Simulation summary

| formula | symmetry | case | method | remark | highest-frequency Γ mode without LO–TO splitting [1/cm] | experimental value |
|---|---|---|---|---|---|---|
| Ca2TiSnO6 | No. 225 | - | vdW-DF-C09 | without LO-TO splitting | 878 | - |
| zinc-blende InP | - | (001) in-plane biaxial strain of +3%, no out-of-plane cell relaxation | DFT-PBEsol | without LO-TO splitting | 276 | InP (F-43m): highest zone-centre phonon 304 cm⁻¹ (at room temperature, by Raman scattering, on a single crystal) |
| cubic Cs3Sb | Fm-3m | +1.6% biaxial strain in the (110) plane | DFT-PBE | without LO-TO splitting | 65 | - |
| CdO | No. 136 | - | DFT-PBEsol | without LO-TO splitting | 489 | CdO (rocksalt, Fm-3m): highest zone-centre phonon 262 cm⁻¹ (infrared measurements) |
| ZrHfSi2 | No. 11 | - | PET-MAD-S 1.6 (machine-learned potential) | without LO-TO splitting | 403 | - |
| half-Heusler MnPtSn | No. 216 | - | DFT-PBE | without LO-TO splitting | 164 | - |
| TiNF | No. 216 | at the lattice parameters of HfNF | DFT-PBEsol | without LO-TO splitting | 422 | - |
| Bi2Sb2SeS3Te2 | - | atomically thin sheet | DFT-PBEsol | without LO-TO splitting | 243 | - |
| CaPd2P2 | I4/mmm | +1% biaxial strain in the (001) plane | DFT-PBEsol | without LO-TO splitting | 444 | - |
| 2H-LiNbS2 | - | - | DFT-PBE | without LO-TO splitting | 444 | - |
| GaAlNAs | No. 156 | at the lattice parameters of GaAlNP | DFT (LDA) | doubtful: differences from other cells or methods may come from unequal k-meshes, smearings or other settings; without LO-TO splitting | 586 | - |
| CaCdAsBr | No. 25 | under an applied pressure of 1 GPa | DFT-PBE | without LO-TO splitting | 239 | - |
| ScGaN2 | No. 156 | at the lattice parameters of InGaN2 | SevenNet-0 (machine-learned potential) | without LO-TO splitting | 577 | - |
| B2NP | No. 187 | under an applied pressure of 3 GPa | GFN1-xTB (tight binding) | without LO-TO splitting | 1381 | - |
| Zn2SSe | No. 115 | - | revPBE+D3 | without LO-TO splitting | 314 | - |
| cubic ZrO | - | - | PET-OMat-S (machine-learned potential) | without LO-TO splitting | 385 | - |